Computed values

TaW6Mo in P4/mmm, neutral Mo-on-W antisite (site 3 of 3), 32-atom cell
functional: r²SCAN
average DOS within approximately ±0.4 eV of the Fermi level: 0.388 states/eV per atom

triclinic CrGe2F6 in P-1, neutral vacancy on the Cr sublattice (V_Cr), 36-atom host supercell, chemical potentials taken from the elemental phases
functional: rVV10
ΔE_f: -0.84 eV

tetragonal calcium cobalt manganese germanide CaCoMnGe2 in I-4m2, neutral vacancy on the Co sublattice (V_Co), 25-atom host supercell, chemical potentials taken from the elemental phases
functional: MACE-MPA-0 (machine-learned potential)
ΔE_f: 1.13 eV

BaAg2InSn in Imm2
functional: r²SCAN
unit cell dimension a: 4.733 angstrom
lattice parameter b: 4.855 angstrom
lattice parameter c: 11.81 angstrom
calculated density: 7.177 g/cm^3
average nearest-neighbor distance: 2.969 angstrom
shortest nearest-neighbor distance: 2.784 angstrom

cubic rubidium sodium yttrium chloride Rb2NaYCl6 in Fm-3m
functional: GGA-PBEsol
Voigt–Reuss–Hill shear modulus: 10.69 GPa
VRH Young's modulus: 27.46 GPa
single-crystal elastic constant C11: 45.85 GPa
single-crystal elastic constant C12: 8.86 GPa
single-crystal elastic constant C44: 7.28 GPa
isotropic Poisson ratio (VRH): 0.284

triclinic Ga5AlPSb5 in P1, neutral P-on-Ga antisite defect (P_Ga) (site 4 of 5), 24 atoms/cell
functional: HSE
computed energy gap between occupied and unoccupied states: 0.000 eV

tetragonal intermetallic NiAu4 in I4/m
functional: EAM (force field)
Voigt–Reuss–Hill shear modulus: 33.46 GPa
VRH Young's modulus: 94.10 GPa
single-crystal elastic constant C11: 202.7 GPa
single-crystal elastic constant C12: 141.5 GPa
single-crystal elastic constant C13: 157.2 GPa
single-crystal elastic constant C33: 189.0 GPa

Ca2RuNiGe2 in P-4m2, Co substituting for Ru, 1 in 4
functional: MACE-MPA-0 (machine-learned potential)
ΔE_sub: 0.22 eV

monoclinic Bi2Sb4SeTe8 in Cm, sheet, 1 ML
functional: r2SCAN+D3(BJ)
computed VBM–CBM gap: 0.99 eV

rhombohedral calcium yttrium zirconium oxide CaY2ZrO6 in R3, substitutional Ti impurity at the Y site (Ti_Y) (site 2 of 2), sublattice concentration 1/8
functional: r2SCAN+D3(BJ)
ΔE_sub: 2.71 eV

hexagonal scandium rhodium boride ScRh3B4 in P6_3/m
functional: r²SCAN
average DOS within approximately ±0.4 eV of the Fermi level: 0.172 states/eV per atom

Cu3Au-type HfRh3
functional: r²SCAN
average volume per atom: 15.0 Å^3/atom
expt.: volume = 14.96 Å³/atom (diffraction)

tetragonal yttrium ruthenium rhodium silicide Y2Ru3RhSi4 in P-4m2, neutral Si self-interstitial (Si_i), 30 atoms/cell
functional: optPBE-vdW
average DOS within approximately ±0.4 eV of the Fermi level: 0.434 states/eV per atom

monoclinic In4P2AsSb in Cm, substitutional Se impurity at the As site (Se_As) (site 2 of 2), sublattice concentration 1/6
functional: DFT-LDA
computed energy gap between occupied and unoccupied states: 0.000 eV

D022 TiAl3 in I4/mmm, substitutional Mg impurity at the Ti site (Mg_Ti), doped with 11.1% magnesium
functional: HSE
average DOS within approximately ±0.4 eV of the Fermi level: 0.325 states/eV per atom

Zr10MnSb5 in C2, neutral Zr vacancy (15-fold site), 32-atom cell, from the pure elements
functional: MACE-MPA-0 (machine-learned potential)
ΔE_f: 1.99 eV

tetragonal potassium silver selenide KAgSe in P4/nmm
functional: vdW-DF2
average volume per atom: 28.8 Å^3/atom
expt.: volume = 25.84 Å³/atom (diffraction)

triclinic Sb2Te2SeS in P-1
functional: PET-OMAD-S+D3(BJ) (machine-learned potential)
Voigt–Reuss–Hill shear modulus: 14.45 GPa
VRH Young's modulus: 38.69 GPa
maximum zone-centre phonon frequency ω_max of the modelled cell: 286.7 1/cm
isotropic Poisson ratio (VRH): 0.338
polycrystalline longitudinal elastic wave velocity v_l: 3.013 km/s
transverse acoustic velocity v_T in polycrystalline form: 1.489 km/s

In2GaAlAs4 in Pm, O substituting for As (next to 1 Ga and 3 In), 1 in 16
functional: r²SCAN
ΔE_sub: -1.08 eV

monoclinic ordered Sn0.5Ge6.5C in Cm
functional: r²SCAN
unit cell dimension a: 6.730 angstrom
lattice parameter b: 3.886 angstrom
lattice parameter c: 25.61 angstrom

trigonal cadmium zinc telluride Cd5ZnTe6 in P31m
functional: HSEsol
computed smallest valence-to-conduction band gap at the same k-point: 1.494 eV

Ru4Ir4Ni in I4/mmm
functional: optB88-vdW
average DOS within approximately ±0.2 eV of the Fermi level: 0.886 states/eV per atom

Sr3V2O8 in R-3m, Nb substituting for Sr (10-fold site), 1 in 6
functional: GGA-PBEsol
remark: doubtful
total spin moment per cell: 0.125 μ_B
largest local magnetic moment (spin contribution): 0.089 μ_B

rhombohedral thorium nitride Th3N4 in R-3m, substitutional P impurity at the N site (P_N) (3-fold site), doped with 6.25% phosphorus
functional: HSE
unit cell dimension a: 3.893 angstrom
lattice parameter c: 27.93 angstrom
average distance from the dopant site to its 3 nearest neighbors: 2.820 angstrom
relative change in volume per atom: 3.918 %